Simulation summary

Q: What does r²SCAN give for tetragonal ReIr2O6 (P4_2/mnm, no. 136)?
A: The volume is 10.8 Å³ per atom.

Q: What does r²SCAN+rVV10 give for tetragonal Ga2ZnGeP4 (I-4, no. 82)?
A: The volume is 19.9 Å³ per atom.

Task: estimate the r²SCAN+rVV10 result for orthorhombic Ti2PbO6 (Pbcn, no. 60).
Answer: volume 11.2 Å³ per atom

Q: What does r²SCAN give for monoclinic GaFe8 (C2/m, no. 12)?
A: The volume is 11.9 Å³ per atom.

Task: estimate the r²SCAN+rVV10 result for BaPa2Re2N8 (Pmma).
Answer: volume 15.3 Å³ per atom

Task: estimate the r²SCAN result for hexagonal Hf2Te (P6_3/mmc, no. 194).
Answer: volume 23.5 Å³ per atom

Task: estimate the r²SCAN+rVV10 result for triclinic VScO4 (P-1, no. 2).
Answer: volume 10.7 Å³ per atom
In the lab, VScO4 (I41/amd) shows a volume of 11.79 Å³/atom (296 K, diffraction).

Q: What does r²SCAN give for orthorhombic Ga2Zr (Cmmm, no. 65)?
A: The volume is 17.7 Å³ per atom.
As measured, Ga2Zr (Cmmm) has a volume of 17.69 Å³/atom (diffraction).

Q: What does r²SCAN give for rhombohedral ScRb3TeO6 (R-3c, no. 167)?
A: The volume is 17.5 Å³ per atom.

Task: estimate the r²SCAN result for Ba7Sr6Cd(O2)14 (P-1).
Answer: volume 15.7 Å³ per atom

Q: What does r²SCAN give for orthorhombic CaSrSiO4 (Pnma, no. 62)?
A: The volume is 14.7 Å³ per atom.
Experimentally, CaSrSiO4 (Pna21) has a volume of 13.21 Å³/atom (diffraction).

Q: What does r²SCAN+rVV10 give for rhombohedral TaHSe2 (R3m, no. 160)?
A: The volume is 17.0 Å³ per atom.

Q: What does r²SCAN give for triclinic Si2Sb2H7 (P-1, no. 2)?
A: The volume is 19.0 Å³ per atom.

Q: What does r²SCAN give for C11b NbSi2 (I4/mmm, no. 139)?
A: The volume is 14.7 Å³ per atom.
In experiments on NbSi2 (P6222), the volume is 14.60 Å³/atom (diffraction).

Q: What does r²SCAN give for hexagonal Cr3Nb2Si (P6_3/mmc, no. 194)?
A: The volume is 13.7 Å³ per atom.

Q: What does r²SCAN give for rhombohedral Zr4RbO2N3 (R3m, no. 160)?
A: The volume is 13.3 Å³ per atom.